Benchmark for Y2Fe2Si2C (C2/m)

Band gap
- calculated, LDA: 0.00 eV
- calculated, SCAN: 0.00 eV
- calculated, HSE: 0.00 eV
- calculated, HISS: 0.00 eV
- calculated, mBEEF: 0.00 eV
- calculated, r2SCAN+SOC: 0.00 eV
- calculated, OFR2: 0.00 eV
- calculated, r²SCAN: 0.00 eV
- calculated, GGA-PBEsol: 0.00 eV
- measured: 0 eV (a metal, no gap)